Simulation summary

compound, symmetry, case, functional, mean atomic volume [Å³/atom], measured
SnZrBa2O6, "Fm-3m, no. 225", -, rSCAN, 14.4, -
Hf4TaC2N3, "R-3m, no. 166", +1.6% biaxial strain parallel to (0001), DFT (LDA), 11.5, -
RuMoSe2Te2, "P2/m, no. 10", under 2 GPa, PET-OMat-S (machine-learned potential), 21.3, -
GeBiSbTe4, "R3m, no. 160", -1% biaxial strain parallel to (0001), DFT (LDA), 30.1, -
AsF5, "P63/mmc, no. 194", -, rev-vdW-DF2, 14.6, volume = 15.42 Å³/atom (diffraction)
ZrHf4N5, "R-3m, no. 166", under 6 GPa, DFT (LDA), 11.0, -
MgGeO2, P4/nmm, -, DFT (LDA), 12.5, -
MoZr2HfN4, "C2/m, no. 12", -, DFT (r2SCAN), 11.5, -